DFT results

We ran PBEsol on the (100) face of NOTi4 [I4_1md] (film thickness 10.4 Å) and found that its WF is 3.62 eV.

When AgNbRb2S4 [Fddd] is calculated with PET-MAD-S 1.6 (machine-learned potential), the mean atomic volume is 30.1 Å³ per atom. Experiment gives it a volume of 29.60 Å³/atom (diffraction).

We ran SCAN+rVV10 on an ultrathin sheet of MnS2 [P-3m1] (1-layer) and found that its EA is 5.52 eV.

We ran SCAN on a neutral C vacancy (site 3 of 4) in ZrSi2C3 [Pmm2] (48-atom cell) and found that its computed largest E_g near the Fermi energy is 0.256 eV and its computed E_gap (HOMO-LUMO) is 0.256 eV.